First-principles data

CaRhCu (Imma) by r²SCAN+rVV10 => shear modulus 45 GPa, Young's modulus 118 GPa
HfRhGa (Pnma), (210) surface by the study of adsorption in HSE06 (starting from r²SCAN's structures) => adsorption energy E_ads of O at the HSE06 level -1.662 eV
trigonal Ge4Sb2Te7 by the study of doping limits (r²SCAN+rVV10, against HSE06's band edges) => n-type doping limit (E_CBM − EF) 0.69 eV, p-type dopability limit above the valence band edge -0.05 eV
rhombohedral Ce3NpO8 (R-3m, rhombohedral) by DFT (PBEsol) => bulk modulus B 197 GPa
rhombohedral CdGa4Sb4S (R3m, rhombohedral) by r²SCAN+rVV10 => ρ_calc 5.44 g/cm3, energy relative to the most stable decomposition products 8 meV per atom, cohesive energy (E_coh) 3.09 eV atom⁻¹
cubic NdPt3 (Pm-3m, cubic), compare: structure by DFT (LDA) (remark: 4f levels left out) => LDA equilibrium volume 17.31 Å³/atom, LDA formation energy -0.834 eV atom⁻¹; vs experiment: volume = 16.72 Å³/atom (diffraction)
rhombohedral Al2CS (R-3m, rhombohedral) by DFT (r2SCAN) => total magnetic moment per atom 0.00 Bohr magnetons per atom
monoclinic SrGe3S4 (Pm, monoclinic) by an optimally tuned hybrid with spin-orbit coupling => computed bandgap 1.23 eV
mu-Nb6Fe7 (R-3m) by DFT (r2SCAN) => shear modulus 91 GPa, Young's modulus 232 GPa
(11-20)-oriented rhombohedral Sr3Pt2 surface (R-3, rhombohedral) by r²SCAN+rVV10 => surface energy 0.75 J m⁻²
triclinic Cu16In7Al8BSe16S16 (P1, triclinic) by r²SCANh => E_f -0.75 eV atom⁻¹
tetragonal ZnIn2GeN4 (I-42m, tetragonal) by DD-RSH-CAM with spin-orbit coupling => computed DD-RSH-CAM minimum direct gap minus fundamental gap 0.00 eV